First-principles data

1. C14 Laves phase TiFe2 in P63/mmc, -4.5% biaxial strain in the (0001) plane: EAM (force field) mean atomic volume 12.6 Å³/atom; vs experiment: unstrained TiFe2 (P63/mmc): volume 12.89 Å³/atom (diffraction)
2. Fe₈Co₅Pd₃ in Cmm2, +3% (001) biaxial strain: PET-OMat-S (machine-learned potential) total energy per atom referenced to zero strain 16.83 meV per atom, average in-plane normal stress (+ tensile, − compressive) 6.879 GPa
3. B4 magnesium monoxide: rigid-ion Morse (force field) elastic stiffness constant C44 40.75 GPa, Poisson's ratio from the Hill-averaged bulk and shear moduli 0.388, longitudinal sound velocity vl (polycrystalline) 7.415 km/s, transverse wave speed cT in a polycrystalline solid 3.178 km/s, Debye temperature from elastic constants 466.3 K; vs experiment: MgO (Fm-3m): longitudinal speed of sound 9.32 km/s (293 K), Debye temperature 946 K (limit as T approaches 0 K); MgO (cubic, Fm-3m): Poisson's ratio 0.175 (polycrystal, 293 K); MgO (rock salt, Fm-3m): transverse speed of sound 6.039 km/s (293 K, Hill average of single-crystal constants, resonance)
4. TiTa in Cmmm, -2.4% uniaxial strain along [100]: revPBE N(EF) 1.782 states/eV per atom, average vF 3.542 10⁵ m/s, total energy per atom referenced to zero strain 2.164 meV per atom, uniaxial stress (+ tensile, − compressive) -1.657 GPa
5. cubic strontium titanium trioxide: PBE Poisson's ratio from the Hill-averaged bulk and shear moduli 0.235, longitudinal sound velocity vl (polycrystalline) 7.944 km/s, transverse wave speed cT in a polycrystalline solid 4.673 km/s, Debye temperature from elastic constants 669.0 K; vs experiment: Poisson's ratio 0.226 (perovskite, 298 K, Hill average of single-crystal elastic constants, ultrasonic pulse), longitudinal speed of sound 8.029 km/s (perovskite, cubic, 298 K, Hill average of single-crystal constants, ultrasonic pulse), transverse speed of sound 4.77 km/s (perovskite, isotropic aggregate value), Debye temperature 515 K (from heat capacity below 9 K, on a single crystal)
6. NaLiTa2O6 in R3, +1.5% uniaxial strain along [0001]: HSE06@PBE calculated electronic band gap 5.18 eV
7. Mo₂RuIrO₈ in Cmmm: PBE enthalpy of formation -1.42 eV atom⁻¹
8. hcp palladium in P6₃/mmc, starting from hexagonal close packing: PW91 mean atomic volume 15.4 Å³/atom; vs experiment: Pd (Fm-3m): volume 14.71 Å³/atom (diffraction)
9. Co3Ni2Si10 in Immm: revPBE (remark: doubtful: the k-mesh, or the interpolation on it, may be too coarse) electronic density of states near the Fermi level (within about 0.4 eV) 0.217 states/eV per atom
10. ordered Sn₀.₇₅Ge₀.₂₅O₂ in C2/m, uniaxial strain ε = -0.8% along [010]: PBEsol maximum first-shell Sn–neighbour separation r_max 2.081 Å, mean lateral strain ε_lat 0.296 %
11. Ru₂AlO₄ in Fd-3m: r2SCAN (remark: doubtful: it includes the strain energy of another functional's geometry) enthalpy of formation -1.55 eV atom⁻¹
12. Cs₂CuCrF₆ in I4/mmm: PBE+U mean atomic volume 18.2 Å³/atom
13. ordered W₀.₂₅Mo₀.₇₅C in P6₃/mmc, -1.2% (0001) biaxial strain: r2SCAN cell length a 5.763 Å, lattice parameter c 5.741 Å, density ρ 10.45 g/cc, avg. NN distance rNN 2.194 Å, minimum first-shell coordination distance d_min of W 2.192 Å, maximum first-shell W–neighbour separation r_max 2.192 Å
14. Sr3Zr3In2N2 in P-4m2, -2.4% biaxial strain in the (001) plane: PBE calculated electronic band gap 0.00 eV
15. RbCuTiN₂ in P-4m2: RPBE calculated electronic band gap 1.03 eV
16. wurtzite lithium fluoride, +2% (0001) biaxial strain: PET-OMAD-S (machine-learned potential) total energy per atom referenced to zero strain 1.605 meV per atom, average in-plane normal stress (+ tensile, − compressive) 1.135 GPa
17. Ge₂ZnO₃ in P4mm, cell parameters taken from Sn₂ZnO₃: LDA electron effective mass m* 0.68 m0
18. Sc₂InN₃ in P-3m1, -1% (10-10) biaxial strain: PET-OMAD-S (machine-learned potential) total energy per atom referenced to zero strain 3.071 meV per atom, average in-plane normal stress (+ tensile, − compressive) -4.274 GPa
19. PdTe2 in P-3m1, at 3 GPa: PBE (remark: without LO-TO splitting) ω_max(Γ) 183 1/cm
20. PbC in R-3m: AM05 electronic density of states near the Fermi level (within about 0.2 eV) 0.339 states/eV per atom, average vF 7.854 10⁵ m/s
21. ZrPtSi in F-43m: MACE-MPA-0 (machine-learned potential) mean atomic volume 19.1 Å³/atom; vs experiment: ZrPtSi (Pnma): volume 16.17 Å³/atom (295 K, diffraction)
22. InGa₂As₃ in I-4m2: LDA enthalpy of formation -0.27 eV atom⁻¹
23. InB₃O₆ in C2: MACE-MPA-0 (machine-learned potential) enthalpy of formation -2.36 eV atom⁻¹
24. PbSnCO in P3m1: rev-vdW-DF2 mean atomic volume 19.2 Å³/atom
25. Na₂Sb₄O₁₁ in R-3c, +1% (10-10) biaxial strain: r2SCAN mean atomic volume 11.9 Å³/atom
26. ordered Ba₀.₅Sr₀.₅ZrO₃ in Amm2: rigid-ion Morse (force field) (remark: doubtful) G_VRH 101.7 GPa, Hill Young's modulus EH 256.9 GPa, Poisson's ratio from the Hill-averaged bulk and shear moduli 0.263, longitudinal sound velocity vl (polycrystalline) 7.428 km/s, transverse wave speed cT in a polycrystalline solid 4.211 km/s, Debye temperature from elastic constants 570.6 K
27. BaSrOS in P4/mmm: PBE enthalpy of formation -2.18 eV atom⁻¹
28. ordered Ta₀.₂₅Nb₀.₇₅ in Fm-3m: PBEsol cell length a 6.546 Å, density ρ 10.89 g/cc, avg. NN distance rNN 2.834 Å, minimum first-shell coordination distance d_min of Nb 2.834 Å, maximum first-shell Nb–neighbour separation r_max 2.834 Å
29. Nb2WRuO8 in Cmm2, -1% biaxial strain in the (001) plane: PBE total energy per atom referenced to zero strain 3.322 meV per atom, average in-plane normal stress (+ tensile, − compressive) -4.323 GPa
30. VWN₂ in R-3m: PW91 (remark: doubtful) electronic density of states near the Fermi level (within about 0.2 eV) 0.812 states/eV per atom, average vF 4.303 10⁵ m/s
31. CaTi₂CrO₇ in P2₁/m: PBE+U enthalpy of formation -3.10 eV atom⁻¹
32. V₄CN₃ in P3m1, under 1.5 GPa pressure: r2SCAN cell length a 3.030 Å, lattice parameter c 10.80 Å, density ρ 4.984 g/cc, avg. NN distance rNN 1.880 Å, minimum first-shell coordination distance d_min of C 1.902 Å, maximum first-shell C–neighbour separation r_max 1.928 Å